Relaxed structures from a DFT study of K on Ge's site in GeO2 (P3121)

They can include metastable forms and reference structures, such as a clean host or a free molecule. Learned potentials proposed many of the starting structures, and made any amorphous part.

A periodic cell (23 Ge, 1 K and 48 O atoms, charge -3), relaxed in DD-RSH-CAM with forces of up to 0.11 eV/Å left:
72
Lattice="-4.9875 -8.6387 0 -9.9751 0 0 0 0 -11.3487" pbc="T T T"
Ge -3.917 -5.92 -11.176
O -4.427 -4.258 -11.012
Ge -10.851 -2.345 -10.955
O -1.446 -0.743 -10.684
O -9.34 -5.049 -10.638
O -8.384 -7.494 -10.161
O -6.228 -2.391 -10.205
O -11.416 -3.629 -9.918
O -4.522 -6.663 -9.793
Ge -5.38 -3.791 -9.649
K -8.017 -0.002 -9.46
Ge -2.357 0 -9.46
Ge -10.368 -4.848 -9.269
O -9.513 -1.975 -9.12
O -6.428 -5.009 -9.001
O -3.392 -1.149 -8.76
O -11.223 -6.244 -8.717
O -4.351 -3.592 -8.279
O -6.435 -7.894 -8.236
Ge -5.861 -6.294 -7.965
O -9.414 -4.382 -7.906
Ge -8.905 -2.72 -7.74
Ge -3.616 -2.265 -7.495
O -6.466 -0.121 -7.416
O -7.22 -2.581 -7.327
Ge -11.005 -7.137 -7.217
O -4.342 -6.531 -7.175
O -9.324 -7.054 -6.905
O -2.151 -2.795 -6.787
O -6.841 -5.899 -6.483
O -4.608 -1.609 -6.284
O -9.524 -2.158 -6.216
Ge -6.355 -1.609 -6.152
O -11.898 -6.272 -5.993
Ge -8.339 -6.267 -5.745
Ge -3.615 -6.208 -5.66
Ge -11.066 -2.292 -5.523
O -4.067 -4.648 -5.133
O -1.432 -0.674 -5.064
O -7.061 -0.489 -5.053
O -9.227 -5.012 -4.968
O -6.232 -2.887 -4.772
O -14.013 -7.36 -4.435
O -8.272 -7.385 -4.431
O -11.179 -3.348 -4.181
Ge -5.205 -3.987 -4
Ge -13.041 -8.637 -3.784
Ge -2.345 0 -3.787
Ge -10.192 -4.649 -3.569
O -6.189 -5.291 -3.389
O -9.027 -1.271 -3.126
O -3.278 -1.261 -3.149
O -11.22 -5.746 -2.794
O -4.239 -3.629 -2.6
O -12.034 -8.151 -2.525
O -6.428 -7.961 -2.505
O -9.052 -3.986 -2.44
Ge -6.079 -6.346 -2.046
Ge -8.602 -2.429 -1.907
Ge -3.35 -2.372 -1.829
O -6.909 -2.366 -1.575
Ge -11.34 -7.028 -1.42
O -9.593 -7.029 -1.288
O -4.538 -6.488 -1.348
O -1.854 -2.74 -1.089
O -7.138 -5.842 -0.781
O -4.334 -1.579 -0.672
O -9.329 -2.112 -0.391
Ge -6.014 -1.499 -0.355
O -11.455 -8.515 -0.155
O -12.209 -6.059 -0.244
Ge -8.604 -6.375 -0.075

A periodic cell (23 Ge, 1 K and 48 O atoms, charge +3), relaxed in DD-RSH-CAM with forces of up to 0.20 eV/Å left:
72
Lattice="-4.9875 -8.6387 0 -9.9751 0 0 0 0 -11.3487" pbc="T T T"
Ge -8.695 -6.209 -11.281
Ge -11.14 -2.034 -11.249
O -4.349 -4.396 -10.905
O -9.377 -4.744 -10.764
O -1.696 -0.462 -10.837
O -6.329 -2.626 -10.292
K -10.859 -8.479 -9.929
O -8.551 -7.249 -9.936
O -11.261 -3.02 -9.853
Ge -5.372 -3.939 -9.592
Ge -7.468 -8.488 -9.435
Ge -10.22 -4.28 -9.33
O -6.234 -5.295 -8.988
O -11.128 -5.64 -8.751
O -3.603 -0.982 -8.804
O -8.126 -1.061 -8.657
O -6.367 -7.952 -8.258
O -4.4 -3.508 -8.264
O -13.052 -8.409 -8.204
O -9.075 -3.711 -8.185
Ge -6.006 -6.385 -7.653
O -11.78 -8.266 -7.616
Ge -3.592 -2.175 -7.57
Ge -8.451 -2.316 -7.419
Ge -11.124 -6.625 -7.34
O -2.003 -2.59 -7.08
O -9.506 -7.032 -6.976
O -4.417 -6.507 -7.019
O -6.926 -2.692 -6.735
O -6.983 -6.003 -6.292
O -4.431 -1.617 -6.167
O -9.454 -1.782 -6.145
O -11.937 -5.962 -5.996
Ge -8.538 -6.383 -5.709
Ge -11.086 -2.088 -5.702
Ge -13.568 -6.268 -5.548
Ge -5.976 -1.944 -5.523
O -9.247 -4.91 -5.181
O -1.615 -0.547 -5.145
O -4.102 -4.788 -4.864
O -6.652 -0.497 -4.853
O -8.611 -7.445 -4.356
O -11.298 -3.245 -4.435
O -13.727 -7.456 -4.277
O -5.983 -2.931 -4.1
Ge -10.365 -4.589 -3.942
Ge -2.656 -0.125 -3.874
Ge -7.906 -0.208 -3.757
Ge -5.275 -4.41 -3.715
O -11.235 -6 -3.376
O -3.57 -1.515 -3.406
O -6.367 -5.64 -3.321
O -8.894 -1.462 -3.208
O -9.584 -4.141 -2.466
O -6.811 -8.288 -2.432
O -4.22 -4.052 -2.223
O -11.876 -8.399 -2.13
Ge -6.337 -6.722 -1.972
Ge -8.884 -2.675 -1.966
Ge -3.596 -2.348 -1.938
Ge -11.204 -6.666 -1.815
O -7.233 -3.067 -1.605
O -4.705 -6.693 -1.411
O -2.144 -2.714 -1.163
O -9.785 -7.063 -0.993
Ge -3.885 -5.305 -0.886
O -4.759 -1.625 -0.925
O -7.205 -0.394 -0.896
O -12.234 -5.802 -0.762
O -7.208 -5.975 -0.711
Ge -6.373 -2.041 -0.575
O -9.556 -1.996 -0.548

A periodic cell (23 Ge, 1 K and 48 O atoms, charge +1), relaxed in DD-RSH-CAM with forces of up to 0.22 eV/Å left:
72
Lattice="-4.9875 -8.6387 0 -9.9751 0 0 0 0 -11.3487" pbc="T T T"
Ge -11.047 -2.013 -11.318
O -4.34 -4.654 -10.891
O -8.982 -4.726 -10.702
O -1.596 -0.498 -10.66
O -11.223 -3.219 -10.153
O -8.773 -7.451 -10.132
O -6.103 -2.978 -10.001
O -13.347 -7.017 -9.944
O -12.157 -7.763 -9.834
Ge -2.761 -0.007 -9.487
Ge -5.145 -4.311 -9.383
Ge -9.924 -4.149 -9.35
O -11.101 -5.432 -9.032
O -9.014 -2.615 -8.953
O -6.182 -5.568 -8.909
O -3.713 -1.315 -8.933
K -9.373 -0.264 -8.691
O -11.932 -7.92 -8.49
O -6.829 -8.082 -8.135
O -4.155 -3.878 -8.076
Ge -11.124 -6.502 -7.733
O -9.169 -4.608 -7.669
Ge -3.581 -2.338 -7.557
Ge -6.248 -6.586 -7.519
Ge -8.585 -3.028 -7.325
O -9.708 -7.1 -6.952
O -4.658 -6.901 -6.952
O -6.931 -2.771 -6.953
O -1.96 -2.51 -7.044
O -12.08 -6.003 -6.389
O -7.15 -5.971 -6.232
O -9.424 -1.946 -6.239
O -4.493 -1.745 -6.235
Ge -8.783 -6.255 -5.767
Ge -3.64 -6.274 -5.704
Ge -11.052 -1.958 -5.674
Ge -6.087 -2.006 -5.66
O -6.741 -0.497 -5.177
O -1.601 -0.397 -5.187
O -4.218 -4.767 -5.123
O -9.243 -4.741 -5.095
O -13.626 -7.347 -4.361
O -8.684 -7.323 -4.404
O -11.238 -2.989 -4.311
O -6.141 -3.001 -4.261
Ge -7.617 -8.544 -3.889
Ge -12.632 -8.628 -3.806
Ge -10.232 -4.275 -3.785
Ge -5.155 -4.308 -3.768
O -3.619 -1.222 -3.37
O -11.215 -5.601 -3.343
O -6.126 -5.572 -3.167
O -8.65 -1.257 -3.221
O -11.667 -8.154 -2.454
O -6.675 -8.154 -2.498
O -9.285 -3.828 -2.42
O -4.184 -3.793 -2.424
Ge -3.458 -2.279 -2.052
Ge -11.054 -6.622 -1.978
Ge -6.068 -6.688 -1.863
Ge -8.657 -2.33 -1.893
O -9.46 -6.785 -1.393
O -7.007 -2.655 -1.411
O -1.897 -2.45 -1.423
O -4.467 -6.906 -1.256
O -11.94 -5.866 -0.709
O -4.447 -1.73 -0.693
O -6.958 -6.102 -0.522
O -9.436 -1.695 -0.515
Ge -5.837 -2.543 -0.247
Ge -3.519 -6.083 -0.085
Ge -8.594 -6.241 -0.003

A periodic cell (24 Ge and 48 O atoms), relaxed in DD-RSH-CAM with forces of up to 0.15 eV/Å left:
72
Lattice="-4.9875 -8.6387 0 -9.9751 0 0 0 0 -11.3487" pbc="T T T"
O -9.236 -4.794 -10.805
O -4.268 -4.777 -10.814
O -6.749 -0.459 -10.812
O -1.743 -0.46 -10.8
O -8.717 -7.373 -10.015
O -13.686 -7.347 -9.999
O -11.195 -3.039 -10.018
O -6.229 -3.03 -10.005
Ge -12.691 -8.636 -9.46
Ge -10.201 -4.322 -9.465
Ge -5.226 -4.311 -9.466
Ge -2.716 0.001 -9.46
O -11.199 -5.594 -8.906
O -6.227 -5.588 -8.911
O -8.71 -1.268 -8.906
O -3.706 -1.282 -8.906
O -11.701 -8.181 -8.131
O -6.73 -8.169 -8.125
O -4.243 -3.86 -8.132
O -9.223 -3.849 -8.132
Ge -11.102 -6.674 -7.572
Ge -6.123 -6.664 -7.576
Ge -3.631 -2.362 -7.572
Ge -8.623 -2.347 -7.574
O -9.494 -6.896 -7.025
O -4.509 -6.885 -7.043
O -7.019 -2.579 -7.021
O -2.026 -2.601 -7.022
O -11.99 -6.081 -6.224
O -7.001 -6.064 -6.225
O -9.514 -1.752 -6.229
O -4.518 -1.757 -6.231
Ge -13.603 -6.301 -5.688
Ge -8.61 -6.289 -5.68
Ge -11.119 -1.99 -5.678
Ge -6.125 -1.982 -5.679
O -9.223 -4.788 -5.125
O -4.23 -4.797 -5.129
O -6.721 -0.476 -5.12
O -1.76 -0.489 -5.128
O -13.708 -7.388 -4.362
O -8.695 -7.362 -4.341
O -11.209 -3.067 -4.343
O -6.211 -3.065 -4.349
Ge -10.203 -4.338 -3.786
Ge -5.204 -4.335 -3.791
Ge -7.716 -0.017 -3.796
Ge -2.724 -0.012 -3.789
O -8.709 -1.306 -3.257
O -11.199 -5.624 -3.249
O -6.203 -5.608 -3.232
O -3.742 -1.268 -3.225
O -6.731 -8.188 -2.455
O -4.223 -3.862 -2.463
O -11.756 -8.183 -2.441
O -9.248 -3.87 -2.437
Ge -11.132 -6.682 -1.898
Ge -6.134 -6.683 -1.895
Ge -8.631 -2.363 -1.903
Ge -3.64 -2.354 -1.897
O -9.53 -6.921 -1.339
O -4.534 -6.916 -1.325
O -7.026 -2.586 -1.349
O -2.032 -2.566 -1.349
O -12.016 -6.051 -0.566
O -7.036 -6.072 -0.566
O -4.531 -1.768 -0.55
O -9.512 -1.738 -0.567
Ge -8.638 -6.301 -0.006
Ge -3.643 -6.282 -0.002
Ge -6.146 -1.97 -0.007
Ge -1.141 -1.964 -0.009

A periodic cell (23 Ge, 1 K and 48 O atoms, charge +3, net moment 2 μB), relaxed in HSE06 with forces of up to 0.20 eV/Å left:
72
Lattice="-4.9875 -8.6387 0 -9.9751 0 0 0 0 -11.3487" pbc="T T T"
Ge -8.62 -6.32 -11.313
Ge -6.245 -2.206 -11.288
Ge -1.173 -2.023 -11.191
O -9.21 -4.758 -10.848
O -1.804 -0.472 -10.747
O -3.527 -4.177 -10.438
O -7.096 -0.94 -10.301
O -6.211 -3.533 -10.214
K -14.113 -7.99 -9.953
O -8.773 -7.326 -9.897
O -10.958 -2.931 -9.741
O -8.007 -1.622 -9.627
Ge -10.079 -4.388 -9.391
Ge -4.946 -4.392 -9.421
Ge -2.807 -0.015 -9.374
O -5.652 -5.95 -9.092
O -11.193 -5.651 -8.949
O -3.844 -1.31 -8.871
O -6.699 -8.251 -8.068
O -8.936 -4.181 -8.087
O -12.053 -8.161 -7.999
O -4.46 -3.855 -7.849
Ge -6.012 -6.731 -7.57
Ge -11.193 -6.68 -7.548
Ge -3.715 -2.341 -7.471
O -9.568 -7.054 -7.019
O -2.064 -2.646 -7.038
O -4.479 -7.02 -6.822
Ge -8.594 -3.298 -6.666
O -6.941 -2.889 -6.582
O -7.028 -5.902 -6.422
O -11.991 -5.908 -6.209
O -9.519 -1.932 -6.188
O -4.482 -1.61 -6.089
Ge -8.579 -6.355 -5.804
Ge -1.213 -1.996 -5.69
Ge -13.567 -6.23 -5.553
O -9.106 -4.63 -5.37
Ge -6.043 -1.929 -5.423
O -1.73 -0.422 -5.197
O -4.172 -4.69 -4.952
O -6.728 -0.391 -5.03
O -8.598 -7.235 -4.321
O -11.318 -3.089 -4.319
O -13.668 -7.238 -4.144
Ge -10.199 -4.327 -3.901
O -6.031 -2.88 -3.942
Ge -7.695 -8.637 -3.836
Ge -12.723 -8.608 -3.671
O -10.919 -5.865 -3.619
Ge -5.205 -4.354 -3.616
O -8.778 -1.297 -3.274
O -3.744 -1.302 -3.276
O -6.271 -5.616 -3.16
O -9.245 -3.939 -2.521
O -6.757 -8.337 -2.414
O -11.774 -8.178 -2.264
Ge -10.958 -6.666 -2.055
O -4.193 -3.885 -2.103
Ge -6.195 -6.795 -1.867
Ge -8.715 -2.39 -1.928
Ge -3.752 -2.119 -1.778
O -4.494 -7.09 -1.442
O -7.106 -2.655 -1.356
O -9.435 -7.034 -1.335
O -11.677 -5.46 -1.011
O -2.287 -2.782 -1.025
Ge -3.232 -4.779 -0.693
O -9.649 -1.707 -0.632
O -6.974 -6.172 -0.471
O -4.742 -1.51 -0.508
O -4.328 -6.143 -0.386

A periodic cell (23 Ge, 1 K and 48 O atoms, charge -2, net moment 1 μB), relaxed in HSE06 with forces of up to 0.12 eV/Å left:
72
Lattice="-4.9875 -8.6387 0 -9.9751 0 0 0 0 -11.3487" pbc="T T T"
Ge -8.575 -6.198 -11.291
O -4.26 -4.16 -11.278
Ge -11.152 -2.117 -11.299
Ge -6.058 -1.832 -11.161
O -9.026 -4.66 -10.685
O -1.641 -0.528 -10.724
O -6.715 -0.291 -10.696
O -11.391 -3.354 -10.131
O -8.721 -7.376 -10.021
O -4.225 -6.175 -9.917
O -6.053 -2.98 -9.872
Ge -5.042 -4.454 -9.622
Ge -2.715 -0.007 -9.459
K -8.967 -0.017 -9.447
Ge -10.033 -4.213 -9.28
O -11.052 -5.66 -9.022
O -9.275 -2.49 -8.956
O -3.713 -1.306 -8.929
O -6.402 -5.324 -8.814
O -11.702 -8.385 -8.273
O -6.663 -8.118 -8.172
O -4.057 -3.996 -8.208
Ge -11.08 -6.867 -7.777
Ge -6.181 -6.53 -7.606
O -9.19 -4.526 -7.632
Ge -3.594 -2.452 -7.628
Ge -8.65 -2.882 -7.381
O -4.567 -6.939 -7.076
O -9.52 -7.159 -6.975
O -6.967 -2.688 -7.029
O -1.951 -2.588 -7.049
O -11.949 -6.154 -6.367
O -7.025 -6.067 -6.16
O -4.458 -1.821 -6.244
O -9.416 -1.889 -6.132
Ge -13.557 -6.324 -5.785
Ge -8.704 -6.266 -5.743
Ge -11.086 -1.977 -5.655
Ge -6.101 -1.968 -5.719
O -4.222 -4.796 -5.229
O -1.685 -0.419 -5.152
O -6.683 -0.438 -5.144
O -9.168 -4.736 -5.039
O -13.682 -7.364 -4.372
O -8.724 -7.308 -4.311
O -11.255 -3.036 -4.28
O -6.213 -3.016 -4.325
Ge -5.179 -4.323 -3.854
Ge -12.658 -8.634 -3.777
Ge -7.696 -8.599 -3.807
Ge -10.191 -4.288 -3.716
O -11.216 -5.606 -3.252
O -6.243 -5.558 -3.256
O -3.722 -1.266 -3.291
O -8.679 -1.28 -3.184
O -4.139 -3.855 -2.551
O -11.681 -8.182 -2.405
O -6.672 -8.179 -2.45
O -9.224 -3.842 -2.337
Ge -11.084 -6.647 -1.857
Ge -6.078 -6.643 -1.905
Ge -3.672 -2.314 -1.881
Ge -8.564 -2.325 -1.777
O -4.414 -6.767 -1.415
O -2.011 -2.535 -1.418
O -9.437 -6.795 -1.343
O -6.951 -2.518 -1.207
O -4.515 -1.493 -0.614
O -6.925 -6.067 -0.501
O -11.94 -5.935 -0.535
O -9.527 -1.716 -0.467
Ge -3.647 -5.782 -0.158

A periodic cell (23 Ge, 1 K and 48 O atoms, charge +3, net moment 2 μB), relaxed in DD-RSH-CAM:
72
Lattice="-4.9875 -8.6387 0 -9.9751 0 0 0 0 -11.3487" pbc="T T T"
Ge -8.61 -6.329 -11.304
Ge -6.261 -2.21 -11.314
Ge -11.161 -2.057 -11.184
O -9.201 -4.806 -10.79
O -1.789 -0.526 -10.712
O -3.543 -4.221 -10.468
O -6.17 -3.548 -10.287
O -7.081 -0.963 -10.337
K -14.094 -7.981 -10.019
O -8.716 -7.354 -9.93
O -10.934 -2.974 -9.772
O -7.971 -1.608 -9.644
Ge -4.941 -4.376 -9.45
Ge -10.061 -4.393 -9.367
Ge -2.767 -0.014 -9.374
O -5.604 -5.919 -9.073
O -11.161 -5.623 -8.898
O -3.797 -1.265 -8.829
O -6.674 -8.198 -8.106
O -8.965 -4.146 -8.057
O -12.043 -8.108 -8.025
O -4.501 -3.777 -7.916
Ge -6.007 -6.702 -7.588
Ge -11.202 -6.652 -7.529
Ge -3.742 -2.315 -7.469
O -9.609 -7.011 -6.984
O -2.126 -2.641 -7.006
O -4.531 -6.966 -6.778
Ge -8.614 -3.333 -6.621
O -7.075 -5.92 -6.483
O -6.99 -2.911 -6.468
O -12.031 -5.936 -6.212
O -9.573 -2.012 -6.161
O -4.532 -1.647 -6.098
Ge -8.577 -6.365 -5.811
Ge -1.246 -2.045 -5.681
Ge -3.603 -6.235 -5.538
O -9.096 -4.654 -5.368
Ge -6.05 -1.954 -5.382
O -1.757 -0.499 -5.17
O -6.719 -0.439 -4.971
O -4.165 -4.726 -4.907
O -8.551 -7.261 -4.364
O -11.308 -3.148 -4.343
O -13.628 -7.256 -4.168
Ge -10.175 -4.34 -3.916
O -5.947 -2.875 -3.913
Ge -2.698 -0.009 -3.837
Ge -12.703 -8.596 -3.654
O -10.834 -5.874 -3.614
Ge -5.169 -4.348 -3.59
O -8.751 -1.255 -3.231
O -3.689 -1.298 -3.232
O -6.233 -5.58 -3.126
O -9.231 -3.891 -2.578
O -6.76 -8.277 -2.453
O -11.769 -8.117 -2.282
Ge -10.952 -6.633 -2.061
O -4.168 -3.884 -2.096
Ge -6.202 -6.774 -1.879
Ge -8.732 -2.373 -1.938
Ge -3.747 -2.128 -1.767
O -4.523 -7.065 -1.465
O -9.465 -6.975 -1.306
O -7.154 -2.619 -1.344
O -11.723 -5.426 -1.094
O -2.33 -2.772 -0.976
Ge -3.255 -4.779 -0.712
O -9.707 -1.763 -0.668
O -6.995 -6.194 -0.496
O -4.776 -1.554 -0.547
O -4.338 -6.132 -0.437

A periodic cell (23 Ge, 1 K and 48 O atoms, charge -2, net moment 1 μB), relaxed in DD-RSH-CAM with forces of up to 0.15 eV/Å left:
72
Lattice="-4.9875 -8.6387 0 -9.9751 0 0 0 0 -11.3487" pbc="T T T"
Ge -8.586 -6.202 -11.279
O -4.317 -4.194 -11.29
Ge -11.115 -2.136 -11.287
Ge -6.03 -2.054 -11.299
O -6.802 -0.51 -10.905
O -1.603 -0.583 -10.685
O -9.011 -4.706 -10.616
O -11.329 -3.377 -10.152
O -8.654 -7.426 -10.082
O -4.219 -6.155 -9.923
O -6.034 -3.028 -9.919
Ge -5.02 -4.488 -9.611
Ge -2.662 -0.008 -9.457
K -13.891 -8.621 -9.299
Ge -10.016 -4.219 -9.246
O -11.011 -5.629 -8.941
O -9.268 -2.503 -8.949
O -3.652 -1.276 -8.905
O -6.352 -5.315 -8.776
O -4.049 -3.941 -8.258
O -6.643 -8.06 -8.196
O -11.772 -8.287 -8.133
Ge -11.117 -6.835 -7.701
Ge -6.181 -6.51 -7.577
O -9.183 -4.487 -7.611
Ge -3.602 -2.428 -7.637
Ge -8.665 -2.866 -7.383
O -4.593 -6.879 -7.018
O -7.016 -2.655 -7.005
O -1.996 -2.564 -7.02
O -9.544 -7.099 -6.936
O -11.96 -6.053 -6.324
O -4.502 -1.841 -6.291
O -7.056 -6.052 -6.178
O -9.464 -1.897 -6.171
Ge -13.539 -6.305 -5.767
Ge -8.703 -6.263 -5.73
Ge -11.099 -1.989 -5.663
Ge -6.115 -1.956 -5.738
O -4.202 -4.81 -5.181
O -6.664 -0.476 -5.082
O -1.681 -0.455 -5.136
O -9.207 -4.779 -5.016
O -13.635 -7.371 -4.396
O -6.176 -3.025 -4.381
O -8.671 -7.312 -4.33
O -11.226 -3.033 -4.3
Ge -5.167 -4.301 -3.864
Ge -12.642 -8.621 -3.774
Ge -7.661 -8.584 -3.821
Ge -10.213 -4.296 -3.732
O -3.649 -1.237 -3.27
O -11.228 -5.559 -3.19
O -6.197 -5.526 -3.248
O -8.646 -1.241 -3.151
O -4.144 -3.811 -2.578
O -6.669 -8.12 -2.488
O -11.688 -8.129 -2.425
O -9.227 -3.825 -2.407
Ge -6.104 -6.607 -1.92
Ge -3.614 -2.316 -1.923
Ge -11.116 -6.621 -1.842
Ge -8.586 -2.345 -1.824
O -4.48 -6.749 -1.38
O -2.008 -2.536 -1.377
O -9.508 -6.754 -1.284
O -6.983 -2.622 -1.291
O -4.535 -1.582 -0.681
O -6.986 -6.053 -0.56
O -12.018 -5.982 -0.541
O -9.523 -1.778 -0.51
Ge -3.695 -5.785 -0.165
